Compound; Symmetry; System; Method; Remark; Bulk modulus B0 [GPa]; expt.
NbAs; No. 109; at the lattice parameters of NbP; DFT (r2SCAN); -; 255; NbAs (tetragonal, I41md): bulk modulus = 179.6 GPa (powder, 300 K, high-pressure XRD)
HfZr2C2N; P3m1; -; PET-OMAD-S (machine-learned potential); -; 230; -
Fe2PtNi; No. 47; -; MACE-MPA-0 (machine-learned potential); -; 189; -
Y2ScInN4; No. 119; -; DFT (PBEsol); -; 178; -
WRuO4; No. 113; -; PET-OMat-S (machine-learned potential); -; 235; -
MgSiNSb; No. 156; -; RPBE; -; 53; -
fcc Pt; -; -; RPBE; -; 232; bulk modulus = 278 GPa (compressibility)
NbMoSi; No. 189; -; PET-OMat-S (machine-learned potential); -; 208; -
CsH2PO3Te; Cm; -; MACE-MPA-0 (machine-learned potential); -; 19; -
L12 Au3Pd; -; -; PET-OMAD-S (machine-learned potential); -; 172; -
InGa3Te4; No. 156; -; PBE+D3(BJ); -; 26; -
ZnIn2S4; No. 227; at the lattice parameters of NiIn2S4; DFT (PBEsol); -; 102; -
rock-salt SnS; Fm-3m; -; vdW-DF-cx; -; 65; SnS (Pnma): bulk modulus = 38.68 GPa (polycrystal, 97% dense, ultrasonic speeds)
LiAgTa2O6; No. 146; -; MACE-MPA-0 (machine-learned potential); -; 113; -
CoNi2Fe2; R3m; -; EAM (force field); -; 152; -
BaSrZrSnO6; P4/nmm; -; rigid-ion Morse (force field); -; 166; -
3C-GaP; -; -; PBE+D3; -; 82; bulk modulus = 89 GPa (cubic)
Bi2RuAlO6; No. 123; -; SevenNet-0 (machine-learned potential); -; 193; -
TiS2; I-42d; -; DFT (PBEsol); -; 14; TiS2 (P-3m1): bulk modulus = 45.9 GPa
Cd3BiSb; No. 67; -; PET-OMAD-S (machine-learned potential); -; 39; -
Co; Fm-3m; -; DFT (PBEsol); doubtful; 248; bulk modulus = 182 GPa (300 K)
Cu; No. 225; -; ADP (force field); -; 140; bulk modulus = 138 GPa (293 K, 99.9% purity)
FePtNi2; No. 51; -; EAM (force field); -; 182; -
hexagonal CdSe; -; -; DFT (LDA); -; 56; bulk modulus = 53.2 GPa (ultrasonics)
LiCdF3; No. 221; -; PET-MAD-S 1.6 (machine-learned potential); -; 98; -
NdNi3C; No. 221; -; SevenNet-l3i5 (machine-learned potential); -; 135; -
B1 CsH; -; -; MACE-MPA-0 (machine-learned potential); -; 15; bulk modulus = 7.6 GPa (X-ray diffraction)
MgGeO3 ilmenite; -; -; rigid-ion Morse (force field); -; 188; bulk modulus = 195 GPa (ilmenite, diamond-anvil powder XRD)
NaCuI2; No. 123; -; PET-MAD-S 1.6 (machine-learned potential); -; 31; -
Pb2ZnSeTe2; P3m1; at 3 GPa; DFT (LDA); -; 68; -
Cu5ZnO6; No. 38; -; MACE-MPA-0 (machine-learned potential); -; 95; -
CuCNSe; No. 160; -; DFT (PBEsol); -; 48; -